DFT results

Formula, Symmetry, System, Theory, Calculated minimum direct energy gap [eV], expt.
Li₄NH (lithium nitride hydride), I4₁/a, "(001) face, 4.9 Å thick layer", PBE0@PBE, 2.712, -
theta-alumina(100) surface, -, 11.6 Å thick layer, DFT (r2SCAN), 5.428, bulk Al2O3 (R-3c): band gap 8.8 eV
HfSnO₄(100) surface, Cmmm, 13.4 Å thick layer, HSE06@PBE, 3.425, -
LiAuI₄, P2₁/c, -, r2SCAN+D3(BJ), 0.810, -